{"formula": "CdCN2", "sg": "R-3m", "xc": "HSE06, of the electrons alone, at long wavelengths", "birefringence": 0.622, "refractive index": 1.992}
{"formula": "alpha-GeTe", "sg": "R3m", "xc": "r2SCAN, of the electrons alone, at long wavelengths", "birefringence": 0.811, "refractive index": 6.120, "expt.": "refractive index 6 (distorted rock-salt, electronic part, low-frequency (long-wavelength) limit)"}
{"formula": "KAlO2", "sg": "Ima2", "xc": "r2SCAN, of the electrons alone, at long wavelengths", "birefringence": 0.006, "refractive index": 1.610, "expt.": "KAlO2 (cubic, Fd-3m): refractive index 1.603 (single crystal, at 589 nm)"}
{"formula": "Cs3LiAg2Te3", "sg": "Pmmn", "xc": "r2SCAN, of the electrons alone, at long wavelengths", "birefringence": 0.292, "refractive index": 2.329}
{"formula": "monoclinic lithium superoxide", "sg": "#12", "xc": "r2SCAN, of the electrons alone", "birefringence": 0.652, "refractive index": 1.862}
{"formula": "chalcopyrite MgSiAs2", "sg": "I-42d", "xc": "r2SCAN, of the electrons alone, at long wavelengths", "birefringence": 0.068, "refractive index": 2.946}
{"formula": "spinel zinc indium sulfide", "xc": "r2SCAN, of the electrons alone, at long wavelengths", "birefringence": 0.000, "refractive index": 2.551, "expt.": "ZnIn2S4 (R3m): refractive index 2.5 (single crystal, at 480 nm, interference fringes at 10 micrometre wavelength)"}
{"formula": "NaSnCl3", "sg": "Pnma", "xc": "r2SCAN, of the electrons alone, at long wavelengths", "birefringence": 0.030, "refractive index": 1.899}
{"formula": "hexagonal Pb2CaBr6", "sg": "#189", "xc": "r2SCAN, of the electrons alone", "birefringence": 0.101, "refractive index": 2.367}
{"formula": "triclinic YBr4O3Cl", "sg": "#2", "xc": "r2SCAN, of the electrons alone", "birefringence": 0.747, "refractive index": 2.093}
{"formula": "K2PtS2", "sg": "Immm", "xc": "r2SCAN, of the electrons alone, at long wavelengths", "birefringence": 0.846, "refractive index": 2.240}
{"formula": "MgHfF6", "sg": "R-3", "xc": "r2SCAN, of the electrons alone, at long wavelengths", "birefringence": 0.004, "refractive index": 1.445}
{"formula": "hexagonal ThSrN2", "sg": "#194", "xc": "r2SCAN, of the electrons alone, at long wavelengths", "birefringence": 0.152, "refractive index": 2.623}
{"formula": "trigonal bismuth sulfoiodide", "sg": "#156", "xc": "r2SCAN, of the electrons alone, at long wavelengths", "birefringence": 0.738, "refractive index": 2.891}
{"formula": "CsCuZrSe3", "sg": "Cmcm", "xc": "r2SCAN, of the electrons alone", "birefringence": 1.036, "refractive index": 2.914}
{"formula": "Hg2As3F", "sg": "C2/c", "xc": "r2SCAN, of the electrons alone, at long wavelengths", "birefringence": 0.705, "refractive index": 3.293}
{"formula": "Cs2K8U5O20", "sg": "I4/m", "xc": "r2SCAN, of the electrons alone, at long wavelengths", "birefringence": 0.227, "refractive index": 1.910}
{"formula": "lambda-tantalum pentoxide", "xc": "r2SCAN, of the electrons alone, at long wavelengths", "birefringence": 0.322, "refractive index": 2.305, "expt.": "Ta2O5 (phase not stated): refractive index 2.24 (single crystal, at 514.5 nm)"}
{"formula": "monoclinic AuBi2GeSe5", "sg": "#10", "xc": "r2SCAN, of the electrons alone, at long wavelengths", "birefringence": 1.298, "refractive index": 4.327}
{"formula": "monoclinic Al2ZnSiP4", "sg": "#7", "xc": "r2SCAN, of the electrons alone, at long wavelengths", "birefringence": 0.073, "refractive index": 2.878}
{"formula": "orthorhombic BiCaLi", "sg": "#62", "xc": "r2SCAN, of the electrons alone, at long wavelengths", "birefringence": 0.063, "refractive index": 3.244}
{"formula": "monoclinic Hf2Sc3NaCs2S10", "sg": "#8", "xc": "r2SCAN, of the electrons alone, at long wavelengths", "birefringence": 0.509, "refractive index": 2.253}
{"formula": "cubic KRb2As", "sg": "#225", "xc": "r2SCAN, of the electrons alone, at long wavelengths", "birefringence": 0.000, "refractive index": 2.420}
{"formula": "orthorhombic TlMgSb", "sg": "#62", "xc": "r2SCAN, of the electrons alone", "birefringence": 0.317, "refractive index": 4.445}